Simulation summary

With SevenNet-l3i5 (machine-learned potential), we obtain for CoNi<sub>2</sub>Si [Fm-3m] (remark: without LO-TO splitting) a top zone-centre optical mode of 230 1/cm.

Calculations on cubic O<sub>3</sub>SrTi (+3% uniaxial strain along [001], other dimensions held) with PET-OMat-S (machine-learned potential) (remark: without LO-TO splitting) yield a top zone-centre optical mode of 493 1/cm. Experimentally, unstrained O3SrTi (cubic perovskite, Pm-3m) has a highest zone-centre phonon of 546.1 cm⁻¹ (single crystal, 300 K, FTIR reflectivity).

With PET-OMAD-S+D3(BJ) (machine-learned potential), we obtain for HgS<sub>2</sub>Zn [P3m1] (remark: without LO-TO splitting) a top zone-centre optical mode of 346 1/cm.

Calculations on LaO<sub>3</sub>Sc [P3m1] with SevenNet-0 (machine-learned potential) (remark: without LO-TO splitting) yield a top zone-centre optical mode of 589 1/cm.

Calculations on GeMoRuSi [Pmm2] with PET-OMat-S (machine-learned potential) (remark: without LO-TO splitting) yield a top zone-centre optical mode of 330 1/cm.

Calculations on orthorhombic perovskite BaO<sub>3</sub>Ti (-2.4% biaxial strain in the (100) plane) with PBE (remark: without LO-TO splitting) yield a top zone-centre optical mode of 522 1/cm. When unstrained BaO3Ti (Amm2) is measured, the highest zone-centre phonon is 532 cm⁻¹ (Raman scattering).

With PET-OMat-S (machine-learned potential), we obtain for Si<sub>4</sub>TaV<sub>2</sub>Zr [Pmm2] (remark: without LO-TO splitting) a top zone-centre optical mode of 404 1/cm.

With PBEsol, we obtain for alpha-F<sub>2</sub>HK [I4/mcm] (+0.75% uniaxial strain along [110]) (remark: without LO-TO splitting) a top zone-centre optical mode of 1643 1/cm. In the lab, unstrained F2HK (I4/mcm) shows a highest zone-centre phonon of 1450 cm⁻¹ (infrared absorption between 90 and 293 K).

With MACE-MPA-0 (machine-learned potential), we obtain for MnPdPt<sub>2</sub> [P4mm] (remark: without LO-TO splitting) a top zone-centre optical mode of 240 1/cm.

Calculations on DyY [P-6m2] with PET-OMat-S (machine-learned potential) (remark: without LO-TO splitting) yield a top zone-centre optical mode of 125 1/cm.

With SevenNet-0 (machine-learned potential), we obtain for LuMg<sub>3</sub> [Pm-3m] (remark: without LO-TO splitting) a top zone-centre optical mode of 172 1/cm.

With MACE-MPA-0 (machine-learned potential), we obtain for LaO<sub>2</sub>SeTi [P4/mmm] (remark: without LO-TO splitting) a top zone-centre optical mode of 348 1/cm.

With SevenNet-l3i5 (machine-learned potential), we obtain for O<sub>6</sub>Pb<sub>2</sub>SnZr [P4/mmm] (remark: without LO-TO splitting) a top zone-centre optical mode of 712 1/cm.

With PBE, we obtain for O<sub>4</sub>SiSn [Cmmm] (at 8 GPa) (remark: without LO-TO splitting) a top zone-centre optical mode of 845 1/cm.

Calculations on spinel Al<sub>2</sub>MgS<sub>4</sub> with PBEsol (remark: without LO-TO splitting) yield a top zone-centre optical mode of 423 1/cm.

Calculations on AlAs<sub>2</sub>In<sub>2</sub>Sb [Imm2] (-2% uniaxial strain along [001]) with LDA (remark: without LO-TO splitting) yield a top zone-centre optical mode of 330 1/cm.

Calculations on hexagonal diamond Sn [P6<sub>3</sub>/mmc] with r2SCAN (remark: without LO-TO splitting) yield a top zone-centre optical mode of 194 1/cm. As measured, Sn (β-Sn, I41/amd) has a highest zone-centre phonon of 132.5 cm⁻¹ (Γ5 mode, neutron scattering).

With vdW-DF-C09, we obtain for MoS<sub>4</sub>Sn [P-6m2] (remark: without LO-TO splitting) a top zone-centre optical mode of 421 1/cm.

With SevenNet-0 (machine-learned potential), we obtain for Cu<sub>4</sub>O<sub>8</sub>SiSn [C2/m] (remark: without LO-TO splitting) a top zone-centre optical mode of 588 1/cm.

Calculations on Pb2SbI [P3m1] with PBE (remark: without LO-TO splitting) yield a top zone-centre optical mode of 111 1/cm.

With PET-OMAD-S+D3(BJ) (machine-learned potential), we obtain for 1T-S<sub>2</sub>Sn (+3% biaxial strain in the (0001) plane) (remark: without LO-TO splitting) a top zone-centre optical mode of 312 1/cm. Experiment gives unstrained S2Sn (P-3m1) a highest zone-centre phonon of 339 cm⁻¹ (single crystal, room-temperature far-infrared reflectivity).

Calculations on MoW [Cmmm] (-1% biaxial strain in the (010) plane) with EAM (force field) (remark: without LO-TO splitting) yield a top zone-centre optical mode of 277 1/cm.

With MACE-MPA-0 (machine-learned potential), we obtain for C15 TaV<sub>2</sub> [Fd-3m] (+1% uniaxial strain along [001]) (remark: without LO-TO splitting) a top zone-centre optical mode of 240 1/cm.

With PBE, we obtain for Al<sub>2</sub>AsP [Cm] (remark: without LO-TO splitting) a top zone-centre optical mode of 416 1/cm.

Calculations on LuO<sub>4</sub>Ta [P-4m2] (at 6 GPa) with PBEsol (remark: without LO-TO splitting) yield a top zone-centre optical mode of 697 1/cm.

With MACE-MPA-0 (machine-learned potential), we obtain for AuO<sub>2</sub> [I4<sub>1</sub>/amd] (remark: without LO-TO splitting) a top zone-centre optical mode of 451 1/cm.

With PET-OMat-S (machine-learned potential), we obtain for Zintl phase InNa (remark: without LO-TO splitting) a top zone-centre optical mode of 161 1/cm.

With GFN1-xTB (tight binding), we obtain for AlAsInP [R3m] (on the lattice of InGaPAs) (remark: without LO-TO splitting) a top zone-centre optical mode of 355 1/cm.

With rev-vdW-DF2, we obtain for Ag₂PbPI [No. 156] (remark: without LO-TO splitting) a top zone-centre optical mode of 274 1/cm.

With PBEsol, we obtain for CCaNSb [R3m] (at 1 GPa) (remark: without LO-TO splitting) a top zone-centre optical mode of 1733 1/cm.

Calculations on HfTa2C2Si [P-3m1] with MACE-MPA-0 (machine-learned potential) (remark: without LO-TO splitting) yield a top zone-centre optical mode of 531 1/cm.

With PBE+D3(BJ), we obtain for Al4Te2SeS [P3m1] (remark: without LO-TO splitting) a top zone-centre optical mode of 455 1/cm.